formula	symmetry	case	observed	functional	remark	result
L12 ScAl₃	-	+2.4% biaxial strain in the (111) plane	unstrained ScAl3 (L12, Pm-3m): a = 4.106 Å; unstrained ScAl3 (Pm-3m): density = 3.032 g/cm³ (X-ray density)	DFT-PBEsol	-	lattice constant a 4.123 Å; mass per unit volume 2.984 g/cc; average nearest-neighbor distance 2.883 Å; shortest Sc–neighbor distance in the first coordination shell 2.883 Å; maximum distance from Sc to its first-shell neighbors 2.948 Å; out-of-plane strain normal to (111) -1.042 %
GaBP₂	P4̄m2, #115	-	-	SevenNet-l3i5 (machine-learned potential)	-	C44 66.81 GPa; ν_VRH 0.315; calculated Vickers hardness (empirical relation) 8.646 GPa; isotropic aggregate VP 7.348 km/s; shear sound speed (polycrystalline) 3.817 km/s; θD from the mean sound velocity 515.1 K
cubic BaF2	Fm-3m	-	-	DFT-PBEsol	doubtful	hole effective mass (harmonic mean over directions) 3.430 m₀
FeAg	P4/mmm	-	-	PW91	-	N(E) within ~0.4 eV of EF 0.885 states/eV per atom; spin polarization P close to the Fermi level -65.68 %; largest on-site spin moment 2.745 Bohr magnetons
Al₂PAs	P3m1, #156	-	-	GW (G0W0 from PBE)	-	computed minimum direct energy gap 2.670 eV
TiAlN	I4̄m2, #119	-	-	PET-OMAD-S (machine-learned potential)	-	minimum optical phonon frequency ω_min at the Γ point (imaginary modes negative) 220.9 cm-1
Cs₃BrCl₂	P3̄m1, #164	-	-	DFT-PBEsol	-	mass per unit volume 4.303 g/cc; average nearest-neighbor distance 3.540 Å; lattice constant a 5.841 Å; unit-cell parameter c 7.179 Å; average distance from Cl to its 8 nearest neighbors 3.573 Å; average distance from Br to its 8 nearest neighbors 3.598 Å
PdTe₂	P3̄m1, #164	+1.6% biaxial strain in the (0001) plane	PdTe2 (P-3m1): plasma energy = 4.5 eV (roughly, in the basal plane, at a low temperature, from the optical conductivity's spectral weight, on a single crystal); unstrained PdTe2 (P-3m1): plasma energy = 4.5 eV (in the basal plane, 10 K, infrared reflectivity)	DFT-r2SCAN	-	N(E) within ~0.2 eV of EF 0.454 states/eV per atom; average electron speed at the Fermi level 6.690 10⁵ m/s; isotropically averaged Drude plasma energy 5.265 eV; intraband plasma frequency ωp (E ∥ ab) 5.451 eV; ωp ∥ c 4.873 eV; product of resistivity and electron mean free path, averaged over directions 14.47 10⁻¹⁶ Ω m²